First-principles data

* Fe2PbF6 [#162]: r2SCAN DOS within ~0.2 eV of EF 0.894 states/eV per atom, electron spin polarization in an energy window around EF -100 %, maximum local spin moment 3.717 Bohr magnetons
* WSSe [#156], +1.5% biaxial strain in the (0001) plane: N12-SX calculated minimum vertical band gap 0.914 eV; vs measured: WSSe (alloy, P63/mmc): optical gap 1.77 eV (1 layer, micro-photoluminescence peak)
* MnAs2O6 [#162], spins up-up-down: WC maximum local spin moment 4.511 Bohr magnetons, ΔE vs. the calculation with initially parallel spins -16.42 meV per Mn atom
* Mg5HgSe4Te2 [#156]: EV93 effective mass of electrons 0.20 mₑ